First-principles data

## Ba2GaNbO6 [P4/mmm], -2.4% uniaxial strain along [100], other dimensions held
DD-RSH-CAM results
computed band gap Eg: 3.1 eV

## SrHOBr [P63mc, No. 186]
HSE results
computed Eg^dir: 5.727 eV
harmonic mean of the directional hole effective masses: 1.341 m_0

## NdPd2Sn2 [I4/mmm, No. 139], -1% uniaxial strain along [100]
HLE17 results
remark: doubtful
average DOS within approximately ±0.2 eV of the Fermi level: 0.771 states/eV per atom
spin polarization near EF: 17.74 %

## MnGeSe4 [P2/m, No. 10], spins ferromagnetic
DFT-LDA results
average DOS within approximately ±0.4 eV of the Fermi level: 0.491 states/eV per atom
spin polarization near EF: -11.52 %
maximum local spin moment: 2.560 Bohr magnetons

## 3R-niobium(IV) sulfide, at 4 GPa
MS2 results
computed band gap Eg: 0.0 eV
observed: NbS2 (2H, P63/mmc) at ambient pressure: band gap = 0 eV (a metal, no gap)

## InGaSb2 [P4/mmm, No. 123], +2% uniaxial strain along [110]
SCAN results
average DOS within approximately ±0.2 eV of the Fermi level: 0.565 states/eV per atom
average vF: 9.046 10⁵ m/s

## Au2AgIn2Sn [R3m], -3.6% biaxial strain in the (0001) plane, other dimensions held
GGA-PBEsol results
average DOS within approximately ±0.2 eV of the Fermi level: 0.310 states/eV per atom
direction-averaged in-plane stress σip (positive for tension): -7.718 GPa

## V2RhPt [Cmmm, No. 65]
MACE-MPA-0 (machine-learned potential) results
volume per atom: 14 A^3/atom

## V3B4 [Immm, No. 71], -1.5% uniaxial strain along [001]
r²SCAN results
unit-cell edge length a: 2.974 Å
b: 3.041 Å
unit-cell parameter c: 12.97 Å
crystallographic density Dx: 5.553 g/cm³
average distance from each atom to its closest neighbor: 1.940 Å
minimum first-shell coordination distance d_min of B: 1.705 Å
observed: V3B4 (Immm): a = 2.982, b = 3.06, c = 13.225 Å (295 K, diffraction, on the paper's own axes); unstrained V3B4 (Immm): density = 5.5 g/cm³ (specific gravity)

## Ge6SSeTe4 [P-3m1]
DFT-LDA results
remark: doubtful
harmonic mean of the directional hole effective masses: 0.029 m_0

## InAl5P2As4 [P3m1], -0.5% biaxial strain in the (0001) plane
r2SCAN+D3(BJ) results
onset of the high-absorption region (α ≥ 10/μm): 3.024 eV
reflectance (589 nm): 28.23 %
refractive index at 589 nm: 3.266
imaginary refractive index (589 nm): 0.070
refractive index at 193 nm: 1.525
imaginary refractive index (193 nm): 2.826

## BiAsO4 [I41/amd]
r²SCAN results
formation energy per atom: -1.4 eV atom⁻¹
observed: BiAsO4 (phase not stated): formation enthalpy = -795.21 kJ/mol (298.15 K)

## CrTi2HfN4 [R3m, No. 160], at 8 GPa
r²SCAN results
average DOS within approximately ±0.2 eV of the Fermi level: 0.295 states/eV per atom
spin polarization near EF: -16.43 %
maximum local spin moment: 2.550 Bohr magnetons

## Mn5Ga2Pb [I-4m2, No. 119]
GGA-PBEsol results
remark: not the ground state
net magnetization: 0.0 μB per atom

## Mo10B4AsP [I422], -2% uniaxial strain along [100]
r2SCAN+D3(BJ) results
volume per atom: 12 A^3/atom

## Sn2NbPbO6 [P4mm, No. 99], on the lattice of Sn2TiPbO6
GGA-PBEsol results
computed band gap Eg: 0.0 eV